WC run on HfZr2TiSi4 (Pmm2), at 12 GPa finished: calculated band-gap energy = 0.00 eV
HSE06 run on CuP2 (copper diphosphide) (P21/c) finished: calculated minimum vertical band gap = 1.571 eV
rSCAN run on PbSi (I-4m2) finished: ΔE_f = 0.62 eV per atom
HSE06 run on SnBi2Te4, 2D slab finished: electron affinity = 4.34 eV
PBEsol run on V4Co4N (Imm2) finished: calculated band-gap energy = 0.00 eV
PBEsol run on ZrS2 (zirconium disulfide) (Fm-3m) finished: theoretical density = 4.351 g/cm³, average nearest-neighbour interatomic distance = 2.680 Å, unit-cell parameter a = 6.190 Å, mean distance between the sulfur site and the 4 closest atoms = 2.680 Å; vs experimental value: ZrS2 (C6 (CdI2 type), P-3m1): density = 3.87 g/cm³ (298 K)
PBEsol run on Al2GaBAs4 (P-42m), +1.2% biaxial strain in the (001) plane finished: calculated minimum vertical band gap = 0.742 eV
SevenNet-l3i5 (machine-learned potential) run on Pb2TiZrO6 (P4/mcc) finished: average volume per atom = 13.6 Å³ per atom
PBEsol run on LiLa4AuO8 (Cmmm), +4.5% uniaxial strain along [001], other dimensions held finished: hole eff. mass (directional harmonic avg.) = 3.685 m_e, strain energy per atom = 22.96 meV atom⁻¹, uniaxial stress (+ tensile, − compressive) = 11.09 GPa
PBE run on Zn3S2Se (P3m1) (remark: doubtful: it includes the strain energy of another functional's geometry) finished: ΔE_f = -0.76 eV per atom
r²SCAN+rVV10 run on TiNbAl2 (P4/mmm) finished: ΔE_f = -0.40 eV per atom
HSE06@PBE run on HfZr3S8 (P1), -2.4% uniaxial strain along [100], other dimensions held finished: calculated minimum vertical band gap = 1.919 eV
MACE-MPA-0 (machine-learned potential) run on CuCo4AlSe8 (F-43m), -0.5% uniaxial strain along [111] finished: strain energy per atom = 0.166 meV atom⁻¹, uniaxial stress (+ tensile, − compressive) = -0.568 GPa
PBE+D3(BJ) run on WMoSe4 (P-6m2), +1.5% biaxial strain in the (0001) plane finished: strain energy per atom = 5.769 meV atom⁻¹, mean in-plane stress σ_∥ (positive = tensile) = 3.234 GPa
HSE06@PBE run on HfSnO4 (P2/c), -3.6% biaxial strain in the (010) plane, other dimensions held finished: calculated band-gap energy = 5.55 eV
PBEsol run on 2H-WS2 (P63/mmc) finished: calculated minimum vertical band gap = 1.664 eV; vs experimental value: smallest direct gap = 1.97 eV (roughly, as the A exciton's energy, at an unstated temperature, by spectroscopic ellipsometry, on exfoliated multilayer flakes)
HSE06@PBE run on Li2CdZnP2 (R3m) finished: calculated band-gap energy = 1.62 eV
r²SCAN+D3(BJ)-ATM run on SbI3Cl8 (P-1), +1% uniaxial strain along [100] (remark: doubtful) finished: conduction-band effective mass = 2.75 m_e
PBE+D3(BJ) run on W3TiSSe7 (P3m1) finished: theoretical density = 8.290 g/cm³, average nearest-neighbour interatomic distance = 2.517 Å, unit-cell parameter a = 3.297 Å, lattice constant c = 25.20 Å, mean distance between the titanium site and the 6 closest atoms = 2.524 Å
PBEsol run on ZrCoH3 (zirconium cobalt hydride) (Cmcm) finished: net magnetization = 0.11 μB/atom
vdW-DF run on theta-TaN (P-6m2), +1.6% uniaxial strain along [1-100] finished: D(E) averaged from about 0.2 eV below to about 0.2 eV above E_F = 0.030 states/eV per atom, strain energy per atom = 4.630 meV atom⁻¹, uniaxial stress (+ tensile, − compressive) = 8.295 GPa
PBEsol run on HfMn3Fe3Ge6 (P2), -2% uniaxial strain along [100] finished: D(E) averaged from about 0.4 eV below to about 0.4 eV above E_F = 0.671 states/eV per atom, near-E_F spin polarization = -25.03 %, largest single-site spin moment (m_max) = 1.721 μB, strain energy per atom = 4.731 meV atom⁻¹, uniaxial stress (+ tensile, − compressive) = -5.932 GPa
PBE run on zinc-blende cadmium telluride (F-43m) finished: average volume per atom = 36.4 Å³ per atom; vs experimental value: volume = 34.01 Å³/atom (diffraction)
GW (G0W0 from LDA) run on cubic CsPbBr3 (Pm-3m) finished: calculated band-gap energy = 2.52 eV